InAgO (space group P-42m, tetragonal) by r²SCAN => volume 20.1 Å³/atom
MoNiSi (space group F-43m, cubic), in the unit cell of TaNiSi by GGA-PBEsol => density of states within about 0.2 eV of the Fermi level 0.962 states/eV per atom, mean Fermi velocity 1.883 10⁵ m/s, spin polarisation near the Fermi level 24.54 %, largest spin moment on one atom 0.917 μB
B2AsSb (space group R3m, rhombohedral), in the unit cell of B2PSb by BLYP => mean electron effective mass 0.30 m_e
vanadium disulfide (VS2), isolated sheet, uniaxial strain ε_xx = -1.5%, x ∥ shortest lattice vector by GGA-PBEsol => mean distance to the nearest neighbour 2.331 Å, height between the outermost atoms 2.984 Å, shortest distance from V to its first shell of neighbours 2.331 Å, longest distance from V to its first shell of neighbours 2.342 Å, transverse strain in the plane 0.389 %
Ca2TiGeAs4 (space group I-4, tetragonal) by GGA-PBEsol => density 4.258 g/cm³, mean distance to the nearest neighbour 2.571 Å, lattice constant a 7.076 Å, lattice constant c 7.794 Å, mean distance from the As site to its 2 nearest neighbours 2.436 Å
WMoN2 (space group P3m1), P3m1 order with 12% unlike pairs by r²SCAN => density 12.65 g/cm³, mean distance to the nearest neighbour 2.161 Å, lattice constant a 2.846 Å, lattice constant c 23.04 Å
zinc silicon nitride (ZnSiN2) (space group P3m1, trigonal), P = 1.5 GPa by HSE => calculated band gap 1.89 eV
ZnPbS2 (space group P4mm) by optB88-vdW (remark: doubtful) => density of states within about 0.2 eV of the Fermi level 0.157 states/eV per atom
delta-tungsten mononitride, ε_[1-100] = +1.6%, uniaxial by GGA-PBE => lowest optical phonon at the zone centre (negative if imaginary) 441.4 cm⁻¹
MgTiGeO5 (space group Amm2, orthorhombic), +3% (100) biaxial strain by HSEsol => calculated band gap 4.05 eV
HfWO5 (space group I4mm) by revPBE (remark: doubtful) => mean electron effective mass 0.45 m_e
2H-gallium arsenide, P = 0.5 GPa by SevenNet-l3i5 (machine-learned potential) (remark: without LO-TO splitting) => highest zone-center phonon frequency 220 cm-1; vs measured: GaAs (P63mc): highest zone-centre phonon 267 cm⁻¹ (nanostructure, Raman scattering at room temperature)
RuFe2Pt (space group P4/mmm), -1.6% uniaxial strain along [110] by PET-OMat-S (machine-learned potential) => volume 13.1 Å³/atom
FeCoPtNi5 (space group P4/mmm, tetragonal), ε_[110] = -1.2%, uniaxial by GGA-PBE => mean transverse strain 0.341 %
KLaTi2O6 (space group I-42m, tetragonal) by DFT-LDA => calculated smallest direct gap 1.946 eV
NbReS2Se2 (space group R3m, rhombohedral) by LDA (VWN) => calculated band gap 0.00 eV